Experiment gives unstrained InAs (F-43m) a volume of 27.79 Å³/atom (diffraction). When indium arsenide (InAs) ((001)-plane biaxial strain: -1%) is calculated with revPBE+D3(BJ), the volume is 28.1 Å³ per atom. We ran RPBE on tetragonal Mg3 O4 Zn1 (space group P4/mmm) and found that its volume is 10.1 Å³ per atom. When LaVSe2Te2 (space group P-6m2) is calculated with PBE+D3(BJ), the volume is 27.2 Å³ per atom. We ran PBEsol on monoclinic Hf1 O8 Ti2 V1 (space group P2) ((010)-plane biaxial strain: +1.6%) and found that its volume is 10.7 Å³ per atom.